First-principles data

* YB4 (yttrium tetraboride) (space group P4/mbm): r²SCAN, at 300 K with vibrations mean atomic volume at T = 300 K (r²SCAN, lattice vibrations included) 10.26 Å³/atom [expt.: volume = 10.16 Å³/atom (diffraction)]